Computed values

formula  symmetry  system  experiment  theory  remark  result
geikielite (MgTiO3)  R-3  -  highest zone-centre phonon 714 cm⁻¹ (powder, 293 K, Raman spectroscopy)  r2SCANh  without LO-TO splitting  ω_max(Γ) 729 1/cm
cotunnite (lead dichloride)  #62  -  volume 25.91 Å³/atom (diffraction)  DFT-HSE06  -  cell volume per atom 27.4 Å^3/atom
tetragonal CsPb2Br5  #140  -  -  r2SCAN+rVV10  -  computed smallest valence-to-conduction band separation at the same k-point 3.63 eV
PbFeO(BO3)  Pnma  -  -  DFT-PBEsol  in its own antiferromagnetic order  magnetization M 0.00 μ_B/atom
Cs2NaBiCl6  Fm-3m  -  a = 10.843 Å (298 K, diffraction)  B3LYP  -  cell parameter a 11.131 angstrom
B1 cerium monosulfide  -  -  formation enthalpy -459.4 kJ/mol (298 K)  vdW-DF2  -  E_form -2.22 eV per atom
lithium zinc nitride  #216  on the r2SCAN structure  band gap 1.98 eV (photoacoustic spectroscopy)  PBE0  -  computed smallest valence-to-conduction band separation at the same k-point 2.55 eV
titanium trisulfide  #11  -  -  r2SCAN+D4  -  ω_max(Γ) with LO-TO splitting 573 1/cm
weissbergite (thallium antimony sulfide)  -  on the r2SCAN+rVV10 structure  band gap 1.54 eV (300 K, indirect, electroabsorption)  r2SCAN0  -  computed Eg 2.68 eV
lutetium nickel borocarbide  #139  -  -  vdW-DF2  -  cell volume per atom 11.2 Å^3/atom
beryllium  #194  -  bulk modulus 110 GPa (hcp)  r2SCAN, Reuss's bound at 300 K  -  bulk modulus B0 117 GPa
Cu3CdTi4O12  #204  -  a = 7.384 Å (ceramic)  HSE06+D3  -  cell parameter a 7.318 angstrom
cubic magnesium germanide  -  -  -  PBE0  -  cell volume per atom 21.6 Å^3/atom
zinc(II) selenide  -  -  static permittivity 9.2 (300 K)  revPBE  -  εs 11.0
jeppeite (potassium hexatitanate)  #12  -  -  vdW-DF-cx  -  cell parameter a 15.566 angstrom; lattice constant b 3.794 angstrom; cell parameter along the c axis 9.114 angstrom; lattice angle β 99.66 deg
BaNd2ZnO5  #140  -  -  RPBE  -  optical permittivity ε_opt 4.76